First-principles data

GFN1-xTB (tight binding) gives SiSn (R3̄m) (uniaxially strained by -1% along [0001]) a volume of 26.4 Å³ per atom. SG4 predicts that Ca₂PdIn (Cmmm) has a volume of 24.2 Å³ per atom. HSE06 hybrid DFT gives Nb₂TiSiC₄ (P3m1) a volume of 12.8 Å³ per atom. PET-OMat-S (machine-learned potential) gives SrMgCu₂As₂ (P3̄m1) a volume of 19.5 Å³ per atom. PET-OMat-S (machine-learned potential) gives Hf₃TaO (Pm3̄m) (uniaxially strained by +1.5% along [110]) a volume of 17.6 Å³ per atom. DFT (PBEsol) gives LiCu₃ (R3̄m) a volume of 11.4 Å³ per atom. HSE06 hybrid DFT gives Hf₃Si₂ (P4/mbm) (-1% biaxial strain parallel to (001)) a volume of 17.8 Å³ per atom. r²SCAN+rVV10 gives Ge2SeTe (R3m) (+3% biaxial strain in the (0001) plane) a volume of 27.5 Å³ per atom. DFT (PBEsol) predicts that Sr₄SbTe₂Cl (I4/mmm) (-2.4% biaxial strain parallel to (100)) has a volume of 33.4 Å³ per atom. TM gives SnHgS2 (P-3m1) a volume of 24.9 Å³ per atom. SevenNet-0 (machine-learned potential) gives Sc₃Ga (Pm3̄m) a volume of 21.3 Å³ per atom. DFT (PBEsol) predicts that PbIrF₆ (R3̄) (remark: doubtful) has a volume of 16.3 Å³ per atom. r2SCAN meta-GGA predicts that BaSrZnCd₃Al₂Si₂ (P1) has a volume of 23.1 Å³ per atom. r²SCAN+rVV10 gives Ti3Bi (Pm-3n) a volume of 18.3 Å³ per atom. As measured, V3Si (Pm-3n) has a volume of 13.15 Å³/atom (diffraction). rMS-RPBEl predicts that A15 V3Si (Pm-3n) has a volume of 12.9 Å³ per atom. r²SCAN+D3(BJ) gives TiNbSe₄ (P2/m) (-2% biaxial strain parallel to (001)) a volume of 21.2 Å³ per atom. Experimentally, unstrained CdS (F-43m) has a volume of 24.81 Å³/atom (diffraction). PET-OMAD-S (machine-learned potential) gives zinc-blende cadmium sulphide (uniaxially strained by -2% along [110]) a volume of 24.6 Å³ per atom. DFT (PBEsol) gives TaHfSi₂P₂ (P4mm) a volume of 15.5 Å³ per atom. r2SCAN meta-GGA gives Fe₂Ni₄MgHgN₂ (I4/mmm) a volume of 11.4 Å³ per atom. DFT-LDA gives Pt3TeS3Se2 (Cm) a volume of 18.7 Å³ per atom. EAM (force field) gives MoAu₃ (R3̄m) a volume of 17.1 Å³ per atom. DFT-LDA predicts that In5GaSe3S3 (P3m1) (+2.25% biaxial strain in the (0001) plane) has a volume of 26.4 Å³ per atom. Experiment gives SrNbO3 (Pnma) a volume of 13.07 Å³/atom (diffraction). r2SCAN meta-GGA gives SrNbO3 (R-3c) a volume of 13.1 Å³ per atom. PET-MAD-S 1.6 (machine-learned potential) predicts that Sc₂C₃N₆ (C2/m) has a volume of 11.1 Å³ per atom. Experiment gives unstrained ScVO4 (I41/amd) a volume of 11.72 Å³/atom (diffraction). MS-B86bl predicts that scheelite-type scandium vanadate (+0.75% biaxial strain parallel to (001)) has a volume of 10.9 Å³ per atom. MACE-MPA-0 (machine-learned potential) gives Y₂Sc₂SeS₃ (Pm) a volume of 20.7 Å³ per atom. r2SCAN meta-GGA gives Zn₂GaNO₂ (Cmc2₁) a volume of 11.7 Å³ per atom. MS1 gives Sc₂Te₂Se (Cc) a volume of 28.9 Å³ per atom. DFT (PBEsol) gives In₂GaAlP₄ (Cm) (-3.6% biaxial strain parallel to (100)) a volume of 21.6 Å³ per atom. DFT (PBEsol) predicts that PdAgC₂ (P6₃/mmc) has a volume of 12.3 Å³ per atom. DFT (PBEsol) gives RuCu₈ (I4/mmm) (9 GPa) a volume of 11.1 Å³ per atom. DFT (PBEsol) gives SrCuCrAs₂ (F222) a volume of 19.4 Å³ per atom.